Computed values

| Crystal | Symmetry | Case | Method | Remark | Mean atomic volume [Å³ per atom] | expt. |
|---|---|---|---|---|---|---|
| ZnPtIn | Imma | -2.4% [001] uniaxial strain | PET-OMat-S (machine-learned potential) | - | 17.8 | - |
| Mo₃W₄N₇ | P3m1 | - | PET-OMat-S (machine-learned potential) | - | 10.3 | - |
| ordered Mg₀.₅Zn₀.₅O | P-4m2 | - | SevenNet-l3i5 (machine-learned potential) | - | 12.3 | - |
| wurtzite cadmium(II) telluride | - | - | Stillinger-Weber (force field) | - | 34.0 | CdTe (F-43m): volume 34.01 Å³/atom (diffraction) |
| Ti3NbSi2Ge2 | Pmmm | - | r2SCAN+rVV10 | - | 15.6 | - |
| ordered Hf₀.₅Ti₀.₅Si₄C₅ | Cm | - | GFN1-xTB (tight binding) | - | 11.7 | - |
| Cd2SeS | P-4m2 | +1.5% biaxial strain in the (001) plane | Stillinger-Weber (force field) | - | 26.7 | - |
| NbP (niobium monophosphide) | P6₃/mmc | - | DFT-PBE | - | 19.4 | - |
| LiFeP₂O₇ (lithium iron(III) diphosphate) | P2₁ | - | DFT-PBE | not the ground state | 12.3 | volume 11.51 Å³/atom (diffraction) |
| rock-salt SnS | Fm-3m | - | MACE-MPA-0 (machine-learned potential) | - | 25.1 | volume 24.39 Å³/atom (diffraction) |
| LiO₃Cl | Pnma | - | DFT-PBEsol | doubtful | 11.9 | - |
| CsSnClI2 | P4/mmm | at 4 GPa | DFT-PBEsol | - | 36.3 | - |
| GeSi3O8 | P321 | P321 order with 50% unlike pairs | rigid-ion Morse (force field) | - | 17.6 | - |
| cubic perovskite caesium tin bromide | - | -0.5% (110) biaxial strain | DFT-r2SCAN | - | 39.7 | - |
| GaInO₃ | Cm | -1% [010] uniaxial strain | DFT-PBEsol | - | 11.9 | unstrained GaInO3 (P63/mmc): volume 11.42 Å³/atom (diffraction) |
| GaY₃N₄ | R-3m | - | DFT-PBEsol | - | 13.0 | - |
| In4Se3S | P3m1 | -1% biaxial strain in the (0001) plane | MACE-MPA-0+D3(BJ) (machine-learned potential) | - | 29.0 | - |
| FeSe (ferrous selenide) | Cmme | at a pressure of 1 GPa | rev-vdW-DF2 | - | 17.8 | FeSe (P4/nmm) at ambient pressure: volume 19.65 Å³/atom (293 K, diffraction) |
| α-aluminium sulphide | P6₁ | - | DFT-PBE | - | 22.0 | - |
| NbHf₂IrO₈ | Cmm2 | - | DFT-r2SCAN | - | 11.9 | - |
| Pd₂Pt₄GeSi₂ | Immm | -1.5% [010] uniaxial strain | DFT-PBE | - | 16.2 | - |
| Pb₅Na | P-42₁m | - | DFT-r2SCAN | - | 33.5 | - |
| TaNb2N3 | Amm2 | - | optB88-vdW | - | 11.0 | - |
| TiAl₂PbO₆ | I-42m | - | SevenNet-0 (machine-learned potential) | - | 10.4 | - |